Calculated properties

When In4AlAs2Sb3 [Cm] is calculated with PET-MAD-S 1.6 (machine-learned potential) (remark: without LO-TO splitting), the top zone-centre optical mode is 331 1/cm.
We ran WC on a (001) slab of LiZn (~7 Å thick) (remark: doubtful) and found that its D(E) averaged from about 0.2 eV below to about 0.2 eV above E_F is 0.484 states/eV per atom.
We ran DFT-PBEsol on HgZnSSe(11-20) [P3m1] (8.1 Å thick) and found that its γ_surf is 0.2 J/m^2.
When a neutral Ti vacancy (site 1 of 2) in LiInTi2O6 [R3] (40-atom cell, from the pure elements) is calculated with PET-OMat-S (machine-learned potential), the formation energy E_f is 14.0 eV.
We ran MACE-MPA-0 (machine-learned potential) on ScAlO3 (scandium aluminate) [R-3c] and found that its average volume per atom is 10 Å³/atom. When ScAlO3 (Pnma) is measured, the volume is 9.30 Å³/atom (283 K, diffraction).
We ran r2SCAN+D3(BJ) on Zr2SSe3 [Cm] and found that its ΔH_f is -1.6 eV/atom.
We ran DFT-r2SCAN on BaSr2Ti3O9 [P-3m1] and found that its average volume per atom is 12 Å³/atom.
We ran DFT-PBEsol on a neutral Rh interstitial in Rh [Fm-3m] (27-atom cell, from the pure elements) and found that its formation energy E_f is 8.5 eV.
When CaCdF4(11-20) [R-3m] (7.6 Å thick) is calculated with HSE06@PBE, the E_vac − E_CBM is 2.6 eV.
We ran DFT (LDA) on MgCdCl4 [C2/m] and found that its directionally averaged hole effective mass (harmonic mean) is 1.415 m0.
We ran DFT-PBEsol on Sr (strontium) [Im-3m] and found that its isotropic Poisson ratio (VRH) is 0.267. When Sr (α (A1), Fm-3m) is measured, the Poisson's ratio is 0.28 (298 K).
When WMoC [P21/c] is calculated with DFT-PBE, the D(E) averaged from about 0.4 eV below to about 0.4 eV above E_F is 0.535 states/eV per atom, the shear modulus (VRH average) is 162.0 GPa, the VRH-averaged elastic modulus E is 414.6 GPa, the isotropic Poisson ratio (VRH) is 0.280, the polycrystalline P-wave velocity is 6.424 km/s and the polycrystalline transverse sound velocity is 3.553 km/s.
When SnGeO4(010) [P2_1/c] (7.0 Å thick) is calculated with DFT-PBE, the mean nearest-neighbor separation is 1.904 Å, the slab thickness between the outermost nuclei is 6.733 Å and the shortest interatomic distance is 1.821 Å.
We ran DFT-r2SCAN on Pb2SSe(11-20) [R-3m] (8.6 Å thick) and found that its E_vac − E_CBM is 3.3 eV.
We ran DFT-PBEsol on the (100) surface of HfTiO4 [P21] (4.9 Å film) and found that its γ_surf is 1.3 J/m^2.
When NiZnAs2Te2(100) [Pmn2_1] (6.5 Å thick) is calculated with DFT-PBEsol, the γ_surf is 0.4 J/m^2.
When a Cd substitutional on Al in rhombohedral lanthanum aluminate [R-3c] (1/8 substitution) is calculated with DFT-PBE (remark: doubtful: it includes the strain energy of another functional's geometry), the substitution energy E_sub is 8.1 eV.
We ran DFT-PBE on a substitutional Bi atom in S (sulfur) [P3_121] (1/27 substitution) and found that its cell spin magnetic moment is 1 Bohr magnetons and its largest atomic spin magnetic moment is 0.270 Bohr magnetons.
When Cl substituting for Te in HfTe2 [P-3m1] (1 in 18) is calculated with PBE+D3(BJ), the substitution energy E_sub is -1.0 eV.
We ran r2SCAN+D3(BJ)-ATM on Pd3CuSn4(10-10) [P-3m1] (10.7 Å thick) and found that its D(E) averaged from about 0.2 eV below to about 0.2 eV above E_F is 0.359 states/eV per atom.
When a Ge substitutional on Ga (site 3 of 4) in Ga4Se3S [P3m1] (doped at 1 in 16, biaxially strained by -2.4% in the (0001) plane) is calculated with PBE+rVV10L (remark: doubtful: the moment doesn't fit the electron count, so bands are partly filled on this k-mesh), the cell spin magnetic moment is 0.516 Bohr magnetons and the largest atomic spin magnetic moment is 0.081 Bohr magnetons.
When In5GaAs2PSb3 [Pm] is calculated with DFT-HSE06 (remark: doubtful: it includes the strain energy of another functional's geometry), the In5GaAs3Sb3–In5GaP3Sb3 mixing energy (Pm endmembers as reference) is -1.018 meV/atom.
When a neutral vacancy on the P sublattice in Al2AsP [P-4m2] (cell size N_atoms = 64) is calculated with DFT (LDA) (remark: doubtful: the moment doesn't fit the electron count, so bands are partly filled on this k-mesh), the calculated largest E_g near the Fermi energy is 1.188 eV and the calculated energy gap between occupied and unoccupied states is 0.000 eV.
We ran PET-MAD-S 1.6 (machine-learned potential) on a Ge substitutional on Pb in Ta6SnPb [Pm-3] (1/4 substitution) and found that its substitution energy E_sub is -1.6 eV.